At the Boltzmann equation in r2SCAN level, Ba1 Cu2 Ge1 S4 (P3121, No. 152) shows a fraction of the phonon thermal conductivity carried by interband tunneling at 300 K (r2SCAN BTE) of 10.60 %, a max-to-min anisotropy ratio of the phonon thermal conductivity at 300 K from r²SCAN BTE calculations of 1.07, a lowest directional κL at 300 K (r2SCAN, phonon BTE) of 1.73 W m⁻¹ K⁻¹, a mean ratio of phonon line width to phonon frequency at 300 K (DFT-BTE, r2SCAN) of 4.59 % and a mean κ_lat at T = 300 K obtained by solving the phonon Boltzmann equation with r2SCAN force constants of 1.82 W m⁻¹ K⁻¹.
At the Boltzmann equation in r2SCAN+rVV10, with Mg's mass set to 112.4 level, ordered MgTe0.8S0.2 (I-4, No. 82) (temperature: 300, mass of: Mg, mass: 112.4) shows a wave-like tunneling fraction of the lattice thermal conductivity at 300 K from the Boltzmann transport equation in r2SCAN with the mass of one element altered of 1.63 %, a 4-phonon to total scattering rate ratio τ_4ph⁻¹/τ_tot⁻¹ for heat-carrying modes with one element's mass rescaled (phonon BTE, r2SCAN, 300 K) of 13.7 %, a phonon mean free path at 50% cumulative lattice thermal conductivity at 300 K (BTE, r2SCAN, one element's mass changed) of 141.5 nm, a lattice thermal conductivity along the a axis at 300 K from the Boltzmann transport equation in r2SCAN with the atomic mass of one element changed of 5.75 W m⁻¹ K⁻¹, a phonon thermal conductivity along the b axis at T = 300 K from r²SCAN Boltzmann transport calculations with the mass of one atomic species modified of 5.75 W m⁻¹ K⁻¹ and a c-axis lattice thermal conductivity at 300 K from the Boltzmann transport equation in r2SCAN with the atomic mass of one element altered of 5.12 W m⁻¹ K⁻¹.
At the r2SCAN level, As1 Cu1 Te1 (Pnma, No. 62) shows a transport spin polarization (negative if minority spins dominate) of 0.00 %, a minimum plasma frequency over all directions of 1.71 eV, a maximum plasma frequency over all directions of 1.85 eV, a ρ0λ of 67.8 10⁻¹⁶ Ω m², a best-axis ρλ product of 63.0 10⁻¹⁶ Ω m² and a resistivity–mean free path product along the least favorable axis of 77.9 10⁻¹⁶ Ω m².
At the TASK level, Li2ThN2 (P-3m1) shows a computed bandgap energy of 3.18 eV.
At the r2SCAN level, a (2 1 0) slab of Te1 V3 (Pm-3n, No. 223) shows a work function Φ of 3.97 eV.
At the Boltzmann equation in r2SCAN level, copper zinc tin sulfide (I-42m, No. 121) (temperature: 300) shows a mean κ_lat at T = 300 K obtained by solving the phonon Boltzmann equation with r2SCAN force constants of 9.75 W m⁻¹ K⁻¹, a lowest directional κL at 300 K (r2SCAN) of 9.30 W m⁻¹ K⁻¹, a max-to-min anisotropy ratio of the phonon thermal conductivity at 300 K from r²SCAN BTE calculations of 1.07, a mean ratio of phonon line width to phonon frequency at 300 K (DFT-BTE, r2SCAN) of 1.99 % and a fraction of the phonon thermal conductivity carried by interband tunneling at 300 K (r2SCAN BTE) of 1.64 %. As measured, it has a thermal conductivity of 3 W/(m K) (300 K, measured total conductivity of a poor electrical conductor).
According to r2SCAN+rVV10, the (111) surface of Hf3N4 (Pnma) has a γ_surf of 2.30 J m-2.
According to Boltzmann equation in r2SCAN+rVV10, As2 Cu1 Ga3 Te2 (P-4m2, No. 115) has a fraction of the phonon thermal conductivity carried by interband tunneling at 300 K (r2SCAN BTE) of 0.49 %, a max-to-min anisotropy ratio of the phonon thermal conductivity at 300 K from r²SCAN BTE calculations of 1.60, a lowest directional κL at 300 K (r2SCAN, phonon BTE) of 9.76 W m⁻¹ K⁻¹, a mean fractional phonon linewidth ⟨Γ/ω⟩ at T = 300 K from vdW-corrected r²SCAN of 0.8 % and a mean κ_lat at T = 300 K obtained by solving the phonon Boltzmann equation with r2SCAN force constants of 13.63 W m⁻¹ K⁻¹.
According to r2SCANh, In1 Sb1 Te3 (R3m, No. 160) has a net spin moment of 0.00 Bohr magnetons per atom.
According to Ziman's formula (on r2SCAN's electron-phonon coupling, with PBEsol's spin-orbit correction), P2 Te1 Y3 (P-3m1, No. 164) has a d ln ρe-ph/dT at T = 300 K (r2SCAN, SOC-corrected where applicable) of 0.377 % per K.
At the r2SCAN+U level, B3 La1 Ni1 O7 (Cmme, No. 67) shows a shear modulus of 123 GPa and an E-modulus of 308 GPa.
According to r2SCAN, a (0 1 0) slab of B2 Os1 W2 (Pnnm, No. 58) has a γ_surf of 2.84 J m-2.
According to r2SCAN+rVV10, H2 O5 V2 (C2/m, No. 12) has a shear modulus of 32 GPa and an E-modulus of 84 GPa.
According to r2SCAN, a (2 0 1) slab of cementite (iron carbide) has a work function Φ of 4.37 eV.
According to phonons alone in r2SCAN, at 300 K, As4 La5 S1 (Immm, No. 71) has an electron λ_mfp (300 K, r2SCAN, any SOC correction applied) of 12.9 nm and a ρph(300 K) of 28.61 μΩ cm.
At the r2SCAN level, Na1 S3 Sc2 (P63/mmc, No. 194) shows a ΔR between polarizations at 633 nm of 3 points, an average interband ε2 from 800 to 2500 nm of 4.7, a mean absorption cross section per unit volume of a small sphere in water at wavelengths from 700 to 1350 nm of 21.0 μm² per μm³ and a mean absorption cross section per unit volume of a small sphere in water at wavelengths from 400 to 700 nm of 7.5 μm² per μm³.
According to vdW-DF3-opt2, IrTe2 (P-3m1) has a net spin moment of 0.00 Bohr magnetons per atom.
According to r2SCAN, Fe12 P7 Sc2 (P-6, No. 174) (spin polarisation off) has a crystallographic density Dx of 6.88 g/cm3, a cohesive energy Ec of 4.66 eV atom⁻¹ and a DOS at the Fermi level of 0.635 per eV per atom.
At the r2SCAN level, a (0 0 1) slab of Ag2 Cd1 O4 (I41/amd, No. 141) (remark: may be polar) shows a γ_surf of 0.73 J m-2.
According to r2SCAN, O4 Ti3 (I4/mmm, No. 139) has a crystallographic density Dx of 4.94 g/cm3, a decomposition energy (negative if stable) of 39 meV/atom and a DOS at the Fermi level of 0.30 per eV per atom.
At the r2SCAN level, chalcopyrite BeSnAs2 (I-42d, No. 122) shows a volume per atom of 22.3 Å³/atom.
At the HSE06 level, Hf1 P1 S1 (Immm, No. 71) shows a net spin moment of 0.00 Bohr magnetons per atom.
According to r2SCAN, Cu1 Ti2 (I4/mmm, No. 139) has a bandwidth of hyperbolic dispersion of 0.00 eV, a chroma √(a*² + b*²) of 6, a CIELAB lightness of 83, a CIELAB a* of -4, a color coordinate b* of 5 and a minimum plasma energy over polarizations of 3.21 eV.
At the HSE06 level, Ag1 In1 Te4 Zn2 (I-4, No. 82) shows a computed Eg (direct) of 1.29 eV.